ScZr2As [Cmcm], P substituting for As, 1 in 6
functional: r²SCAN
a: 3.602 Å
length of lattice vector b: 10.63 Å
c: 8.720 Å
⟨dNN⟩ (dopant site, 9-fold coordination): 2.810 Å
change in cell volume per atom: -0.749 %

Al7P2As5 [Imm2]
functional: r²SCAN
a: 3.974 Å
length of lattice vector b: 27.83 Å
c: 5.617 Å

BaPd5 [P6/mmm, hexagonal], strontium-for-barium substitution (SrBa), 1 in every 6 substituted
functional: r²SCAN
a: 5.518 Å
c: 4.368 Å
⟨dNN⟩ (dopant site, 18-fold coordination): 3.384 Å
change in cell volume per atom: -0.650 %

wolframite nickel tungsten oxide, titanium-for-tungsten substitution (TiW), 1 in every 4 substituted
functional: r²SCAN
remark: not the ground state
a: 4.500 Å
length of lattice vector b: 5.551 Å
c: 4.907 Å
⟨dNN⟩ (dopant site, 6-fold coordination): 1.991 Å
change in cell volume per atom: -3.647 %

In6NP2As3 [P1]
functional: r²SCAN
a: 4.129 Å
length of lattice vector b: 7.191 Å
c: 10.95 Å

Co3Pd [I4/mmm], Cu substituting for Co (site 2 of 2), 16.7% Cu
functional: r²SCAN
a: 3.719 Å
c: 7.007 Å
⟨dNN⟩ (dopant site, 12-fold coordination): 2.583 Å
change in cell volume per atom: 0.781 %

LaAuSi [P-6m2]
functional: r²SCAN
a: 4.340 Å
c: 4.303 Å

monoclinic Li3ScB2O6 [P21/c], Zn at the B position, 1 of 8 replaced
functional: HSE06
a: 4.795 Å
length of lattice vector b: 6.014 Å
c: 9.526 Å
⟨dNN⟩ (dopant site, 3-fold coordination): 1.800 Å
change in cell volume per atom: 2.539 %

Ag2HgBr4 (silver tetrabromomercurate(II)) [I-42m, tetragonal], selenium-for-bromine substitution (SeBr), 1 in every 20 substituted
functional: HSE06
a: 6.140 Å
c: 12.42 Å
⟨dNN⟩ (dopant site, 3-fold coordination): 2.546 Å
change in cell volume per atom: -2.511 %

CaIn2LaPt4 [P-6m2, hexagonal], palladium-for-platinum substitution (PdPt) (next to 3 Ca, 3 In, 1 La and 4 Pt), 1 in every 16 substituted
functional: r²SCAN
a: 4.604 Å
c: 9.225 Å
⟨dNN⟩ (dopant site, 11-fold coordination): 2.976 Å
change in cell volume per atom: 0.063 %

In4PAsSb2 [I-42m], Mg substituting for In, 1 in 16
functional: r²SCAN
a: 6.288 Å
c: 12.48 Å
⟨dNN⟩ (dopant site, 4-fold coordination): 2.691 Å
change in cell volume per atom: -0.824 %

Ta4Cu3 [P6/mmm]
functional: r²SCAN
a: 4.929 Å
c: 5.053 Å

ZnSnO3 (zinc tin trioxide) [R32, rhombohedral], germanium-for-tin substitution (GeSn), 7.14% Ge-doped
functional: HSE06
a: 5.247 Å
c: 14.18 Å
⟨dNN⟩ (dopant site, 6-fold coordination): 1.931 Å
change in cell volume per atom: -0.951 %

HfNSc [P3m1, trigonal]
functional: r²SCAN
a: 3.221 Å
c: 5.262 Å
density: 8.337 g/cc
nearest-neighbor distance averaged over all atoms: 2.231 Å
minimum interatomic distance: 2.227 Å

Heusler Au2InZr [Fm-3m, cubic], copper-for-gold substitution (CuAu), 1 in every 16 substituted
functional: r²SCAN
a: 6.751 Å
⟨dNN⟩ (dopant site, 8-fold coordination): 2.883 Å
change in cell volume per atom: -0.821 %

CaLaSe2 [P4/mmm, tetragonal], potassium-for-lanthanum substitution (KLa), 12.5% K-doped
functional: r²SCAN
a: 4.277 Å
c: 6.070 Å
⟨dNN⟩ (dopant site, 6-fold coordination): 3.075 Å
change in cell volume per atom: 1.009 %

L12 FePd3
functional: PBEsol
a: 3.825 Å
density: 11.13 g/cc
nearest-neighbor distance averaged over all atoms: 2.705 Å
mean interatomic distance between palladium and its 12 nearest neighbouring atoms: 2.705 Å
experiment: a = 3.854 Å (ordered AuCu3 type, 296 K, X-ray powder diffraction)

orthorhombic CoSe2 [Pnnm]
functional: r²SCAN
a: 4.883 Å
length of lattice vector b: 5.792 Å
c: 3.605 Å
density: 7.063 g/cc
nearest-neighbor distance averaged over all atoms: 2.386 Å
minimum interatomic distance: 2.386 Å
experiment: density 7.22 g/cm³ (hastite, calculated from X-ray cell)

AsBa2O6Sc [Fm-3m, cubic], phosphorus-for-arsenic substitution (PAs), 1 in every 4 substituted
functional: r²SCAN
a: 7.967 Å
⟨dNN⟩ (dopant site, 6-fold coordination): 1.775 Å
change in cell volume per atom: -1.417 %

β-Y2Si2O7 [C2/m], Ru substituting for Si, 10% Ru
functional: HSE06
a: 6.839 Å
length of lattice vector b: 9.026 Å
c: 4.790 Å
⟨dNN⟩ (dopant site, 4-fold coordination): 1.863 Å
change in cell volume per atom: 1.171 %

IrMnTi4 [P4/mmm, tetragonal], silver-for-iridium substitution (AgIr), 1 in every 4 substituted
functional: r²SCAN
a: 3.071 Å
c: 9.684 Å
⟨dNN⟩ (dopant site, 8-fold coordination): 2.732 Å
change in cell volume per atom: 1.668 %

AlIr2Mo12Pt [Pmm2, orthorhombic]
functional: r²SCAN
a: 4.959 Å
length of lattice vector b: 4.967 Å
c: 9.952 Å

Al4N3P [P3m1, trigonal], selenium-for-phosphorus substitution (SeP), 1 in every 4 substituted
functional: r²SCAN
a: 3.259 Å
c: 10.86 Å
⟨dNN⟩ (dopant site, 4-fold coordination): 2.405 Å
change in cell volume per atom: 0.392 %

Sr2Ag3Zn [Fmmm], Ga substituting for Zn, 1 in 6
functional: r²SCAN
a: 8.371 Å
length of lattice vector b: 9.333 Å
c: 16.20 Å
⟨dNN⟩ (dopant site, 3-fold coordination): 2.620 Å
change in cell volume per atom: 0.056 %

Zn3V2O8 [Cmce], As substituting for Zn (site 1 of 2), 1 in 6
functional: r²SCAN
a: 6.183 Å
length of lattice vector b: 11.61 Å
c: 8.394 Å
⟨dNN⟩ (dopant site, 6-fold coordination): 2.209 Å
change in cell volume per atom: 4.564 %

Mo3S6Te2Ti [P1, triclinic]
functional: r²SCAN+D3(BJ)
a: 3.248 Å
length of lattice vector b: 5.713 Å
c: 13.19 Å

AgCdCuSe4Sn [C2, monoclinic]
functional: PBEsol
a: 8.401 Å
length of lattice vector b: 11.60 Å
c: 5.942 Å
density: 5.824 g/cc
nearest-neighbor distance averaged over all atoms: 2.469 Å
mean interatomic distance between tin and its 4 nearest neighbouring atoms: 2.587 Å

PtS3SnTe [P3m1, trigonal], nitrogen-for-sulfur substitution (NS) (site 2 of 3), 1 in every 12 substituted
functional: r²SCAN+rVV10
a: 3.649 Å
c: 11.52 Å
⟨dNN⟩ (dopant site, 3-fold coordination): 2.182 Å
change in cell volume per atom: -3.649 %

NbPd9Ti2 [P4/mmm, tetragonal]
functional: r²SCAN
a: 3.910 Å
c: 11.74 Å

orthorhombic calcium metagermanate perovskite, phosphorus-for-oxygen substitution (PO) (4-fold site), 1 in every 24 substituted
functional: HSE06
a: 5.360 Å
length of lattice vector b: 7.568 Å
c: 5.354 Å
⟨dNN⟩ (dopant site, 2-fold coordination): 2.214 Å
change in cell volume per atom: 5.135 %

Al12W [Im-3, cubic], mercury-for-aluminum substitution (HgAl), 1 in every 24 substituted
functional: r²SCAN
a: 7.574 Å
⟨dNN⟩ (dopant site, 11-fold coordination): 2.882 Å
change in cell volume per atom: 1.400 %

hexagonal mercury monoxide, nickel-for-mercury substitution (NiHg), 1 in every 12 substituted
functional: r²SCAN+rVV10
a: 3.478 Å
c: 8.637 Å
⟨dNN⟩ (dopant site, 2-fold coordination): 1.944 Å
change in cell volume per atom: -4.182 %